Computed values

Calculations on FeLuO6Sr2 (space group Fm-3m, No. 225) (+1% biaxial strain in the (001) plane) with GGA-PBEsol (remark: not the ground state) yield a volume of 12.7 Å³/atom.
With BEEF-vdW, we obtain for Cu3NS4 (space group I-42m, No. 121) a volume of 16.4 Å³/atom.
Calculations on CoMoTiW (space group Imm2, No. 44) (-0.5% uniaxial strain along [010]) with GGA-PBEsol yield a volume of 14.2 Å³/atom.
With HSE06, we obtain for CsCl-type SrTe (space group Pm-3m) a volume of 33.7 Å³/atom.
When Sc2Te3 (Fddd) is measured, the volume is 29.41 Å³/atom (298 K, diffraction). With HSE06, we obtain for Sc2Te3 (space group Fddd, No. 70) a volume of 30.1 Å³/atom.
With r²SCAN, we obtain for ordered Hf0.25Zr0.75O2 (space group P1, No. 1) a volume of 11.3 Å³/atom.
With EAM (force field), we obtain for Ag3Cu5 (space group Cm) a volume of 14.3 Å³/atom.
With HSE06+D3, we obtain for HfSnPtSe6 (space group R3) (at 1 GPa) a volume of 24.1 Å³/atom.
Calculations on In4Pd (space group I41/a, No. 88) with PET-OMat-S (machine-learned potential) yield a volume of 24.9 Å³/atom.
As measured, unstrained AlTi3 (P63/mmc) has a volume of 16.72 Å³/atom (300 K, diffraction). Calculations on AlTi3 (space group P63/mmc, No. 194) (-1% biaxial strain in the (11-20) plane) with MACE-MPA-0+D3(BJ) (machine-learned potential) yield a volume of 15.9 Å³/atom.
With r²SCAN, we obtain for CdInLiSeTe2 (space group P1, No. 1) (P1 order with 50% unlike pairs) a volume of 31.6 Å³/atom.
With SevenNet-0 (machine-learned potential), we obtain for CaKO6Ta2 (space group Cmmm, No. 65) a volume of 13.0 Å³/atom.